First-principles data

r²SCAN gives Zr2SiC (P6_3/mmc) a heat of formation of -0.87 eV/atom.
rVV10 gives C4H2N2S4 (P2_1/c) (at p = 4.5 GPa) an average volume per atom of 12.1 Å³ per atom.
r²SCAN predicts that the Sc-Au-Sn compound ScAuSn (P6_3/mmc) has an average volume per atom of 20.8 Å³ per atom. Measurements on ScAuSn (F-43m) find a volume of 22.04 Å³/atom (diffraction).
HSE gives Co6Ge5Al (Cmmm) a DOS near E_F (about ±0.4 eV) of 0.181 states/eV per atom, a spin polarization near the Fermi level of 21.87 % and a largest single-site spin moment (m_max) of 1.112 μB.
HSE predicts that MgCoO2 (magnesium cobalt oxide) (P4/mmm) (remark: not the ground state; doubtful: it includes the strain energy of another functional's geometry) has a heat of formation of -2.17 eV/atom.
HSE gives PbIn2SnO6 (lead indium tin oxide) (R-3) a theoretical electronic band gap of 3.02 eV.
r²SCAN predicts that the Ru-Pd compound RuPd8 (I4/mmm) has a theoretical electronic band gap of 0.00 eV.
r2SCAN+D3(BJ) gives W2Re3S6Se4 (Cm) an average volume per atom of 18.9 Å³ per atom.
rVV10+SOC predicts that alpha-O (initial space group C2/m) has a largest single-site spin moment (m_max) of 0.808 μB and a max. abs. orbital moment on a single atom of 0.000 μB.
TASK gives SO2 (Aea2) (+1.6% strain applied along the [100] axis) a strong-absorption onset (α = 10 μm⁻¹) of 4.286 eV, a reflectance at 589 nm of 4.913 %, a real refractive index (589 nm) of 1.570, an extinction coefficient k at 589 nm of 0.000, a real refractive index (193 nm) of 0.653 and an extinction coefficient k at 193 nm of 1.204. In the lab, SO2 (Aea2) shows a refractive index of 1.48 (film, at 670 nm, 85 K, two-angle laser interferometry).
r²SCAN gives HfCrN (hafnium chromium nitride) (P4/nmm) (+1% strain applied along the [001] axis) an average transverse strain of -0.195 %.
r²SCAN gives the Ir-Cu-Zn-Ga compound Ir4CuZnGa2 (P4/mmm) a heat of formation of -0.30 eV/atom.